Cd1 Cu2 Sb2 Sr1 (P-3m1) was studied in PET-MAD-S 1.6 (machine-learned potential) (remark: without LO-TO splitting), where its maximum zone-center phonon frequency (no LO-TO splitting) equals 149 1/cm.

P1 Se1 Sn1 (Pnna) was studied in N12-SX, where its calculated band gap equals 1.96 eV.

Ag2 Se1 Sr1 Te1 (P3m1) was studied in HSE06, where its calculated minimum direct band gap equals 1.206 eV and its hole effective mass (harmonic mean over directions) equals 0.300 m_0.

Ag1 Ni2 Sc3 (P4/mmm) (same cell size and shape as Sc3Pd2Ag) was studied in r2SCAN, where its elastic stiffness coefficient c33 equals 111.5 GPa, its elastic stiffness coefficient c44 equals 29.50 GPa, its Voigt-Reuss-Hill Poisson ratio ν_VRH equals 0.301, its longitudinal sound velocity vl (polycrystalline) equals 4.594 km/s, its transverse wave speed cT in a polycrystalline solid equals 2.453 km/s and its Debye characteristic temperature from elastic data equals 307.7 K.

Within vdW-DF3-opt2, N (Pa-3) is found to have a calculated band gap of 7.08 eV. Experimentally, N2 (Pa-3) has an optical gap of 8.5 eV (film, 6 K, VUV absorption).

Within HSE06+D3(BJ), C5H11NO2 (P21/c) (at a pressure of 6 GPa) (remark: doubtful) is found to have a CBM effective mass of 3.28 m_0.

Ca1 O6 Sn1 Ti2 (P4mm) was studied in r2SCAN+rVV10, where its volume per atom equals 12.3 Å³ per atom.

SeS (P1) was studied in r2SCAN+D3(BJ) (remark: doubtful: it relaxed to a cell whose proportions differ from the given one's by over 8%), where its hole effective mass (harmonic mean over directions) equals 0.566 m_0.

Within PET-OMat-S (machine-learned potential), Al2 B1 N4 Y1 (P2/m) is found to have a volume per atom of 9.8 Å³ per atom.

Within rev-vdW-DF2, TaNbVN3 (P3m1) (+1.5% biaxial strain in the (0001) plane) is found to have a calculated band gap of 0.00 eV.

Within PBEsol+DMFT, Fe1 Zn2 (Pnma) is found to have a largest lasting magnetic moment of any d shell in the paramagnetic regime of 1.582 μ_B, a maximum equal-time d-shell moment of 2.139 μ_B and a quasiparticle mass enhancement 1/Z of 4.309.

Within PBEsol, As1 Hf6 P2 (P-62m) (remark: without LO-TO splitting) is found to have a maximum zone-center phonon frequency (no LO-TO splitting) of 316 1/cm.

Ag1 Mg1 Zr1 (P4/nmm) was studied in r2SCAN, where its electronic DOS in a window of about ±0.2 eV centered on the Fermi energy equals 0.339 states/eV per atom, its VRH shear modulus G equals 41.25 GPa, its VRH-averaged elastic modulus E equals 104.3 GPa, its elastic stiffness coefficient c11 equals 111.9 GPa, its elastic stiffness coefficient c12 equals 59.01 GPa and its elastic stiffness coefficient c13 equals 57.81 GPa.

Within r2SCAN, MnRu4Pb3 (I4/mmm) (-0.8% biaxial strain in the (001) plane) is found to have a calculated band gap of 0.00 eV.

ordered Cs0.5Na0.5Br (P4/nmm) was studied in PBEsol+D3(BJ), where its calculated band gap equals 4.19 eV.

Within LDA, Li3 Mg1 (Pm-3m) (same cell size and shape as MgGa3) is found to have a lowest optical-branch frequency at the BZ center (negative for an imaginary mode) of 252.6 1/cm.